The (110) face of Al2NiRu2 (I4mm) (8.3 Å thick layer) was studied in r²SCAN, where its γ_surf equals 2.10 J/m².
Within LDA, a substitutional Pd dopant (PdFe) in bcc Fe (Im-3m) (12.5% Pd-doped) is found to have a density of states within about 0.4 eV of the Fermi energy of 0.998 states/eV per atom, a near-E_F spin polarization of -4.34 %, a net spin magnetization integrated over the cell of 17.35 Bohr magnetons and a largest single-site spin moment (m_max) of 2.485 Bohr magnetons.
CdO (Fm-3m) was studied in PBEsol+U, where its mean atomic volume equals 12.9 Å³/atom. Measurements on it find a volume of 12.94 Å³/atom (diffraction).
Ba2ZnSn (P21/m) was studied in HSE06, where its calculated ε(lowest unoccupied) − ε(highest occupied) equals 0.030 eV.
The (100) surface of Pt4Si (P4/nmm) (3.9 Å film) was studied in r²SCAN, where its work function φ equals 5.21 eV.
OScTi (P4/nmm) was studied in SevenNet-l3i5 (machine-learned potential) (remark: doubtful: it relaxed to a cell whose proportions differ from the given one's by over 8%), where its elastic stiffness c44 equals 52.01 GPa, its VRH Poisson's ratio equals 0.378, its longitudinal sound speed in the polycrystalline material equals 6.610 km s⁻¹, its transverse acoustic velocity v_T in polycrystalline form equals 2.928 km s⁻¹ and its elastic-constant Debye temperature T_D equals 413.3 K.
MnFe2CuTe4 (P-42m) was studied in PBEsol (remark: not the ground state), where its magnetization M equals 0.74 Bohr magnetons per atom.
LaS4Tl5 (C2/m) was studied in HISS, where its calculated E_g (direct) equals 2.267 eV and its directional harmonic mean hole mass ⟨1/m_h*⟩⁻¹ equals 0.427 m_0.
Within HSE06, the (110) face of Fe4MnNi4Pt (P4mm) (5.4 Å thick layer) is found to have a work function φ of 4.49 eV.
Within r²SCAN, a neutral Ag-on-Cu antisite in Sc4Pt2AgCu (R-3m) (32-atom cell) is found to have a mean radial displacement of the defect's first coordination shell (positive outward) of 0.051 Å and a largest displacement of a host atom of 0.057 Å.
The (010) face of PbS2Sn (C2/m) (4.1 Å thick layer) was studied in r²SCAN, where its γ_surf equals 0.13 J/m².
Within WC, NaTlO2 (I41/amd) (remark: doubtful: it includes the strain energy of another functional's geometry) is found to have a ΔE_f of -1.15 eV/atom.
Within r²SCAN, the (001) face of Ba2Cu4Zn5 (C2/m) (6.2 Å thick layer) is found to have a γ_surf of 0.76 J/m².
Within HSE12s, famatinite-type AsCu3Se4 is found to have a density of states within about 0.4 eV of the Fermi energy of 0.101 states/eV per atom.
Within r2SCAN-L, In-site Na (NaIn) in cubic InP (F-43m) (1 in every 16 substituted) (remark: doubtful: it includes the strain energy of another functional's geometry) is found to have a substitutional energy of 2.24 eV.
Within r2SCAN+SOC, Ag3Ga2Sc2 (C2/m) is found to have a density of states within about 0.4 eV of the Fermi energy of 0.512 states/eV per atom.
BaGa2Si2Sr2 (Immm) was studied in PBEsol, where its incompressibility equals 46 GPa.
Within HSE06, Se-site I (ISe) (site 1 of 2) in Ge3Se2Te (P3m1) (1 in every 8 substituted) is found to have a calculated maximum gap around the Fermi energy of 0.741 eV and a calculated ε(lowest unoccupied) − ε(highest occupied) of 0.000 eV.
Within HSE12s, the (001) face of AuFeZn (P4/nmm) (9.5 Å thick layer) is found to have a work function φ of 4.38 eV.
Within PBEsol, the (100) surface of PdAuAg4 (C2/m) (8.5 Å film) is found to have a density of states within about 0.2 eV of the Fermi energy of 0.315 states/eV per atom.
Within PBEsol, the (110) face of CuDy2Ga (P4/mmm) (4.9 Å thick layer) (remark: not the ground state) is found to have a γ_surf of 0.97 J/m².
NbRuTa2 (Fm-3m) was studied in HSE06 (remark: doubtful: it includes the strain energy of another functional's geometry), where its ΔE_f equals -0.36 eV/atom.
The (11-20) surface of Hf3ZrBi2As2 (P3m1) (5.9 Å film) was studied in r²SCAN, where its work function φ equals 4.07 eV.
Pd20Zn3Cd (I4/mmm) was studied in MACE-MPA-0 (machine-learned potential), where its incompressibility equals 144 GPa.